Computed values

YMnPb [P63/mmc] by DFT-HSE06 => softest optical mode frequency at q = 0 (negative if unstable) -29.04 cm⁻¹
HfRePtSe6 [P3m1, trigonal], fixed HfZrPtSe6 cell by rVV10 => theoretical energy gap 0.00 eV
CsIO3 [R3m] by r2SCAN+D4 => εs 6.3
AuBiF4 [I4_1/amd, tetragonal] by DFT-r2SCAN (remark: doubtful: two programs disagree under PBEsol) => softest optical mode frequency at q = 0 (negative if unstable) -42.73 cm⁻¹
Sr3InO [Pm-3m, cubic], -1% biaxial strain parallel to (001) by DFT-PBEsol => cell volume per atom 27.0 A^3/atom
SrPb3O4 [I4mm, tetragonal] by rVV10 => formation enthalpy -1.60 eV atom⁻¹
LaPdSi [P-6m2], +2.4% uniaxial strain along [1-100], other dimensions held by vdW-DF-cx (remark: doubtful: it relaxed to a cell whose proportions differ from the given one's by over 8%) => DOS near EF (about ±0.2 eV) 0.710 states/eV per atom, mean Fermi velocity ⟨vF⟩ 3.746 10⁵ m/s, strain energy 5.484 meV atom⁻¹, σ (uniaxial, tension positive) 3.392 GPa
Pt2B [P6_3/mmc, hexagonal] by HISS => theoretical energy gap 0.00 eV
InAl2S3 [C2/m] by DD-r2SCANH => theoretical energy gap 2.80 eV
VMoGe4 [Cmmm] by OFR2 => DOS near EF (about ±0.2 eV) 0.404 states/eV per atom
MnFeAuC [P2/m, monoclinic] by DFT-HSE06 => theoretical energy gap 0.00 eV
Ga2TeSe [R-3m], +3% shear strain between [11-20] and [1-100] by PET-OMAD-S (machine-learned potential) => strain energy 1.394 meV atom⁻¹, τ 0.665 GPa
dilithium oxide [Fm-3m, cubic], -1.5% biaxial strain parallel to (110) by DFT-PBEsol (remark: without LO-TO splitting) => maximum zone-center phonon frequency (no LO-TO splitting) 562 cm⁻¹ [lab value: unstrained Li2O (antifluorite, Fm-3m): highest zone-centre phonon = 520 cm⁻¹ (powder, Raman spectroscopy)]
Cs3KAu2AsP [Pm, monoclinic], -1% biaxial strain parallel to (001) by DFT-PBEsol (remark: doubtful) => εs 13.9
BaLaZn3In [P3m1, trigonal] by DFT-r2SCAN => cell volume per atom 27.2 A^3/atom
Ir5In [P-62m, hexagonal] by DFT-HSE06 (remark: doubtful: it includes the strain energy of another functional's geometry) => formation enthalpy 0.07 eV atom⁻¹
rock-salt burnt lime, under uniaxial strain of -1.6% in the [110] direction by DFT (LDA) => strain energy 2.212 meV atom⁻¹, σ (uniaxial, tension positive) -3.409 GPa
Mg2Zr2Ag [I4/mmm, tetragonal] by DFT-HSE06 => theoretical energy gap 0.00 eV
MgNb2Ni3 [P4/mmm, tetragonal] by PET-OMat-S (machine-learned potential) => softest optical mode frequency at q = 0 (negative if unstable) 90.87 cm⁻¹
Si5CGe4 [I-4m2, tetragonal] by DFT-PBEsol => theoretical energy gap 0.00 eV
Zr2PtS2Se4 [P3m1, trigonal] by HISS => theoretical energy gap 0.88 eV
Ti2Ga [P-62m, hexagonal] by DFT-HSE06 => theoretical energy gap 0.00 eV
FrCdICl2 [P4/mmm, tetragonal] by DFT-PBEsol => conduction-band effective mass 0.17 mₑ
CaZn2Sn [Fm-3m, cubic] by BEEF-vdW => formation enthalpy -0.24 eV atom⁻¹